First-principles data

compound	space group	case	theory	result	measured
Li3Bi	P6_3/mmc	selenium incorporated on the bismuth sublattice, 1 out of 6	DFT-PBEsol	lattice constant a 4.718 Å; lattice constant c 8.407 Å; mean distance from the doped site to its 11 nearest neighbours 2.944 Å; change in volume per atom -2.624 %	-
TaSe2	P6_3/mmc	two-dimensional crystal, layer number N = 1	PBE+D3(BJ)	cleavage energy 0.55 J/m2	-
(001)-oriented NaCl-type SnSe surface	-	14.9 Å thick	DFT-HSE06	ionization energy 3.97 eV	SnSe (orthorhombic (GeS-type, Pnma)): ionisation energy 4.92 eV ((100) face, XPS secondary cut-off)
(001)-oriented lacunar spinel GaNb4Se8 surface	-	10.4 Å thick	DFT-PBEsol	density of states within about 0.2 eV of the Fermi level 0.402 states/eV per atom	-